MgZn5O6 in Cm, +2.4% uniaxial strain along [100] by PBE+D3 → theoretical electronic band gap 1.2 eV
strontium silicide SrSi$_2$ in I4/mmm, tetragonal by optB88-vdW → enthalpy of formation -0.1 eV atom⁻¹ [lab value: SrSi2 (I41/amd): formation enthalpy = -120.9 kJ/mol (298 K, Knudsen effusion mass spectrometry and weight loss)]
CaPbSn2O6 in P4/mmm by HSE06@PBE → theoretical E$_g$ (direct) 4.401 eV
indium scandium nitride InScN$_2$ in P$\bar{4}$m2, tetragonal by GGA-PBE → bulk modulus B$_0$ 130 GPa
cubic perovskite PbSnO$_3$ by SevenNet-0 (machine-learned potential) → enthalpy of formation -1.4 eV atom⁻¹
ZnHgAsBr in R3m, rhombohedral by PET-OMAD-S (machine-learned potential) → bulk modulus B$_0$ 39 GPa
Mg$_2$SnPBr$_3$ in P4/mmm, tetragonal by DFT-LDA → volume per atom 24 Å^3/atom
NbMn2Al in Fm-3m, spins alternating (110) planes by GGA-PBE → density ρ 7.069 g/cm^3, mean nearest-neighbor separation 2.598 angstrom